Computed values

| crystal | symmetry | case | method | remark | highest zone-center phonon frequency [cm⁻¹] | measured |
|---|---|---|---|---|---|---|
| Au1 Sb2 Sn1 | Cmmm, No. 65 | at 2 GPa | PBEsol | without LO-TO splitting | 147 | - |
| spinel magnesium orthogermanate | - | - | HSE06 | without LO-TO splitting | 783 | highest zone-centre phonon = 777 cm⁻¹ (powder, Raman) |
| Ge1 Mo1 Y1 | P4/nmm, No. 129 | - | r2SCAN | without LO-TO splitting | 253 | - |
| Cd1 Ge1 O4 Sn1 Zn1 | Pm, No. 6 | [010], [001] shear strain component = +1.5% | PBEsol | without LO-TO splitting | 590 | - |
| Al1 N7 Sc5 Y1 | R3m, No. 160 | - | PBEsol | without LO-TO splitting | 662 | - |
| CaPtSiGe2 | I4mm | +1.2% biaxial strain in the (110) plane | HISS | without LO-TO splitting | 365 | - |
| alpha-copper indium selenide | - | - | PET-OMat-S (machine-learned potential) | without LO-TO splitting | 197 | highest zone-centre phonon = 212 cm⁻¹ (unpolarised far-infrared reflectivity) |
| Na2HfSeO6 | R-3 | - | r2SCAN | without LO-TO splitting | 866 | - |
| KOsF6 | R-3m | - | vdW-DF-C09 | without LO-TO splitting | 667 | - |
| C4 Ti2 W1 Zr1 | R3m, No. 160 | - | PBEsol | without LO-TO splitting | 713 | - |
| SrZn5 | P6/mmm | - | PBEsol | without LO-TO splitting | 219 | - |
| Cd1 Fr2 H4 | I4/mmm, No. 139 | - | PBEsol | without LO-TO splitting | 1087 | - |
| Cd4 S1 Se2 Te1 | Pmm2, No. 25 | - | PBEsol | without LO-TO splitting | 248 | - |
| Al4 As1 Bi2 Sb1 | P2/m, No. 10 | at 2 GPa | r2SCAN | without LO-TO splitting | 285 | - |
| Cs4AuCuAs2 | C2/m | at 8 GPa | r2SCAN | without LO-TO splitting | 304 | - |
| InAlPAs | Pmm2 | on the lattice of InGaPAs | PBEsol | without LO-TO splitting | 408 | - |
| germanium disulphide | I-42d, No. 122 | at 6 GPa | r2SCAN | without LO-TO splitting | 424 | - |
| Hf1 S3 Se5 Sn3 | P3m1, No. 156 | [11-20] axis strained uniaxially by +1.5% | SevenNet-0+D3(BJ) (machine-learned potential) | without LO-TO splitting | 290 | - |
| O6 Sc2 Sr3 | I4/mmm, No. 139 | -2.4% (001) biaxial strain | r2SCAN | without LO-TO splitting | 665 | - |
| Cs2CuAuBr6 | I4/mmm | - | MACE-MPA-0 (machine-learned potential) | without LO-TO splitting | 304 | - |
| Ge1 Si2 Sn2 | R3m, No. 160 | - | r2SCAN | without LO-TO splitting | 408 | - |
| Ba1 O3 | Aea2, No. 41 | at 5 GPa | r2SCAN+D3(BJ) | without LO-TO splitting | 942 | - |
| In8P4As3Sb | P3m1 | - | PBEsol | without LO-TO splitting | 319 | - |
| H2InBr5 | P1 | - | r2SCAN+D3(BJ) | without LO-TO splitting | 2385 | - |